Simulation summary

Q: What does MACE-MPA-0 (machine-learned potential) give for ZrTa3C3Si (space group R3m)?
A: The Voigt–Reuss–Hill shear modulus is 94.03 GPa, the aggregate Young's modulus Y (VRH) is 247.7 GPa, the elastic stiffness constant C11 is 410.4 GPa, the elastic stiffness constant C12 is 152.2 GPa, the elastic stiffness constant C13 is 159.3 GPa and the elastic stiffness constant C33 is 294.5 GPa.

Task: estimate the HSE03 result for HfAlIr2 (space group Fm-3m).
Answer: density of electronic states g(E) within roughly 0.2 eV on either side of the Fermi level 0.777 states/eV per atom and average Fermi velocity 3.777 10⁵ m/s

Q: What does TM give for CaNi2Ga (space group P6_3/mmc) (remark: doubtful: it includes the strain energy of another functional's geometry)?
A: The heat of formation is -0.3 eV per atom.

Q: What does PBEsol give for BaCoO2 (space group Cmme)?
A: The magnetic moment is 0.0 Bohr magnetons per atom.

Q: What does HSE12s give for WMn2Ge (space group P4/mmm)?
A: The computed band-gap energy is 0.0 eV.

Task: estimate the HSE06 result for Mg3Hg2SeTe4 (space group R3m) ((0001)-plane biaxial strain: -1%).
Answer: computed band-gap energy 1.2 eV

Task: estimate the PBEsol result for BaTl4Sb2 (space group C2/m).
Answer: mean first-shell distance at the Tl site 3.306 Å

Q: What does r2SCAN+rVV10 give for C12O12Ru4S4 (space group I-43m) (under 1.5 GPa pressure) (remark: without LO-TO splitting)?
A: The maximum zone-center phonon frequency (no LO-TO splitting) is 2159 cm⁻¹.

Task: estimate the PET-OMat-S (machine-learned potential) result for Ni3Cu2Al (space group C2/m).
Answer: volume per atom 11 Å³ per atom

Task: estimate the PBEsol result for Zn3Ge (space group Immm).
Answer: volume per atom 16 Å³ per atom

In experiments on unstrained VPd2 (Immm), the volume is 14.18 Å³/atom (diffraction).
Q: What does PET-MAD-S 1.6 (machine-learned potential) give for VPd2 (space group Immm) ((010)-plane biaxial strain: +2%)?
A: The volume per atom is 14 Å³ per atom.

Task: estimate the HSE06 result for Lu2Si2Se7 (space group C2/m).
Answer: computed band-gap energy 1.3 eV

In the lab, unstrained PbO2 (β, P42/mnm) shows an optical gap of 1.7 eV.
Task: estimate the HSEsol result for PbO2 (space group I4_1/amd) ((100)-plane biaxial strain: +3%) (remark: doubtful).
Answer: computed band-gap energy 0.5 eV

Q: What does PBEsol give for Fr3KBr4 (space group Cmmm) (+1.5% uniaxial strain parallel to [010]) (remark: doubtful)?
A: The hole effective mass mh* harmonically averaged over directions is 1.206 m_e.

Task: estimate the RPA@r2SCAN result for NTe (space group Cmcm).
Answer: heat of formation 1.0 eV per atom

Task: estimate the SOGGA result for Ca3SiO (space group Imma) (+0.5% uniaxial strain parallel to [010]).
Answer: strain energy Es 0.151 meV/atom and axial stress under uniaxial loading (tensile positive) 0.589 GPa

Q: What does GAM give for Cs2Li4UO6 (space group P-3m1)?
A: The volume per atom is 16 Å³ per atom.

Task: estimate the LAK result for SrNiSO6 (space group P312) ((0001)-plane biaxial strain: +0.5%).
Answer: computed band-gap energy 1.8 eV

Q: What does HSE06 give for Al5N3P2 (space group I4/mmm)?
A: The density of electronic states g(E) within roughly 0.2 eV on either side of the Fermi level is 0.080 states/eV per atom.

Q: What does PBEsol+D3(BJ) give for C22H18O2 (space group P-1) (under 1 GPa pressure) (remark: doubtful)?
A: The electron effective mass m* is 8.12 m_e.

Q: What does MEAM (force field) give for Mn14CrCo (space group P4/mmm)?
A: The elastic stiffness constant C44 is 61.22 GPa, the νH is 0.365, the polycrystalline P-wave velocity is 5.171 km/s, the speed of sound (shear waves, polycrystal) is 2.382 km/s and the elastic-constant Debye temperature TD is 345.6 K.

Task: estimate the BEEF-vdW result for NpRh2Ge2 (space group I4/mmm) (+1.5% uniaxial strain parallel to [001]) (remark: doubtful: the cell isn't fully relaxed).
Answer: magnetic moment 0.9 Bohr magnetons per atom

Task: estimate the EAM (force field) result for Ti4W5 (space group P-3m1).
Answer: elastic stiffness constant C44 87.92 GPa, νH 0.303, polycrystalline P-wave velocity 5.370 km/s, speed of sound (shear waves, polycrystal) 2.856 km/s and elastic-constant Debye temperature TD 372.5 K

Q: What does r2SCAN give for Mg3Sn5 (space group Pmmm)?
A: The volume per atom is 24 Å³ per atom.